Computed values

crystal	space group	system	functional	remark	theoretical band gap [eV]	observed
Ca2GaVO6	P21/c	-	DFT-PBE	doubtful: the gap is so narrow that the bands may be crossed or inverted	0.14	-
monoclinic In₄PAs₃	Cm	-	DFT-r2SCAN	-	0.34	-
orthorhombic MoO₃	Pna2₁	-	HSE06@PBE	-	3.17	MoO3 (Pnma): band gap 2.9 eV (direct)
tetragonal CsSnClI₂	P4/mmm	pressurized to 2 GPa	DFT-PBEsol	-	0.00	-
SnSiO4	Cc	-	HSE06@PBE	-	4.80	-
rhombohedral RbNaO₈Cl₂	R3m	-	optB86b-vdW	-	4.42	-
monoclinic Na₂CO₃	C2/m	-	HSE06@PBE	-	5.67	-
monoclinic WMoS₄	Pm	+1.5% biaxial strain parallel to (001)	GW (G0W0 from PBEsol)	-	1.15	unstrained WMoS4 (alloy, P63/mmc): band gap 1.4 eV (photoluminescence at ambient conditions)
B4N3P	Cm	-1.5% biaxial strain in the (001) plane	GFN1-xTB (tight binding)	-	3.06	-
rhombohedral NdLa	R3̄m	+0.75% biaxial strain parallel to (0001)	DFT-PBEsol	-	0.00	-
monoclinic HgZn₃S₂Se₂	Cm	uniaxially strained by -0.75% along [100]	HSE06@PBE	-	1.43	-
SnZnSSe	-	2D sheet	DFT-HSE06	-	0.61	-
trigonal YAl₂N₃	P3m1	-	MS2	-	2.40	-
monoclinic HfTaSi₂O₈	C2/m	-2.25% biaxial strain parallel to (100)	r²SCAN+D3(BJ)	-	0.00	-
h-GaTe	-	-	r²SCAN+D4	-	0.59	GaTe (P63/mmc): smallest direct gap 1.45 eV (film, optical transmission)
cubic Sr₃PCl₃	Pm3̄m	-	GW (G0W0 from PBE)	-	2.84	-